LAK predicts that hexagonal yttrium scandate (YScO3) (P63/mmc) has a volume per atom of 13.9 Å³ per atom.
PBEsol predicts that tetragonal AsSb (P4/mmm) has a volume per atom of 24.3 Å³ per atom. As measured, AsSb (R-3m) has a volume of 25.35 Å³/atom (diffraction).
PBEsol gives Nb2Se5 (I4/mmm) a volume per atom of 39.1 Å³ per atom.
PBE predicts that monoclinic Ti3Te4 (C2/m) (-0.5% (001) biaxial strain) has a volume per atom of 24.0 Å³ per atom.
PBE+U gives cubic NaWO3 (Pm-3m) a volume per atom of 11.9 Å³ per atom. Measurements on it find a volume of 11.50 Å³/atom (diffraction).
PBEsol gives Sc2O3 (R-3c) (at 15 GPa) a volume per atom of 10.8 Å³ per atom. In experiments on Sc2O3 (Ia-3) at ambient pressure, the volume is 11.92 Å³/atom (diffraction).
LDA predicts that cubic LaFeTe3 (Pm-3m) (remark: doubtful) has a volume per atom of 25.7 Å³ per atom.
PBE+D3 gives orthorhombic KC (Immm) a volume per atom of 26.0 Å³ per atom. In the lab, KC (C2/m) shows a volume of 32.07 Å³/atom (diffraction).
MACE-MPA-0 (machine-learned potential) predicts that tetragonal strontium plumbate (SrPbO3) (I4/mcm) has a volume per atom of 15.3 Å³ per atom. Experimentally, SrPbO3 (Pnma) has a volume of 14.54 Å³/atom (diffraction).
rSCAN gives C11b tungsten disilicide a volume per atom of 13.5 Å³ per atom. In the lab, it shows a volume of 13.48 Å³/atom (diffraction).
PBE+D3(BJ) predicts that trigonal TiSn3S2Se6 (P3m1) (pressure: 3 GPa) has a volume per atom of 22.1 Å³ per atom.
PET-OMat-S (machine-learned potential) predicts that trigonal RhCo (P-3m1) has a volume per atom of 12.7 Å³ per atom.
PBE+D3(BJ) gives Ti2SSe3 (P3m1) a volume per atom of 19.9 Å³ per atom.
vdW-DF-cx gives tetragonal PbTiO2S (P4/mmm) a volume per atom of 15.2 Å³ per atom.
rigid-ion Morse (force field) predicts that rhombohedral MgZn5O6 (R3) has a volume per atom of 11.7 Å³ per atom.
PBEsol gives Mg3TeO6 (R-3) a volume per atom of 11.1 Å³ per atom.